DFT results

We ran rVV10 on Si2H2Cl4 (P21/c) (at 4 GPa) and found that its mean atomic volume is 18.3 A^3/atom.
We ran DFT (LDA) on triclinic C₄Br₄S₃ (P-1, triclinic) and found that its mean atomic volume is 20.0 A^3/atom.
When hexagonal ordered Cd₂PdGa₀.₅Al₀.₅ (P-6m2, hexagonal) ((0001) biaxial strain, ε = -1.2%) is calculated with DFT-PBEsol, the mean atomic volume is 17.8 A^3/atom.
When triclinic CsH₅P₂O₈ (P-1, triclinic) ((100) biaxial strain, ε = -1.5%) is calculated with DFT (r2SCAN), the mean atomic volume is 11.9 A^3/atom. Experiment gives unstrained CsH5P2O8 (P-1) a volume of 12.22 Å³/atom (diffraction).
When SmB5C (P4mm) (-0.5% biaxial strain in the (001) plane) is calculated with DFT-PBEsol, the mean atomic volume is 9.4 A^3/atom.
When wadsleyite (magnesium orthosilicate) is calculated with PET-OMAD-S (machine-learned potential), the mean atomic volume is 9.7 A^3/atom. Experiment gives it a volume of 9.61 Å³/atom (diffraction).
When monoclinic Sr₄Tl₂Ge₂BiAs (Pm, monoclinic) is calculated with DFT-PBEsol, the mean atomic volume is 31.7 A^3/atom.
When orthorhombic beryllium silicon nitride (Pca2₁, orthorhombic) is calculated with DFT (r2SCAN), the mean atomic volume is 8.6 A^3/atom. In the lab, BeSiN2 (Pna21) shows a volume of 8.36 Å³/atom (diffraction).
We ran SevenNet-0 (machine-learned potential) on orthorhombic Sr₂In₂Se₅ (Ima2, orthorhombic) and found that its mean atomic volume is 30.7 A^3/atom.
When triclinic ordered Ba₂SiN₂BrI₀.₅Cl₀.₅ (P1, triclinic) is calculated with MACE-MPA-0 (machine-learned potential), the mean atomic volume is 28.8 A^3/atom.
When CdI2-type silicon disulfide is calculated with rev-vdW-DF2, the mean atomic volume is 18.3 A^3/atom. As measured, SiS2 (I-42d) has a volume of 21.34 Å³/atom (diffraction).
We ran DFT-PBEsol on SrCu4Sn2 (I4/mcm) (+1.2% biaxial strain in the (001) plane) and found that its mean atomic volume is 18.3 A^3/atom.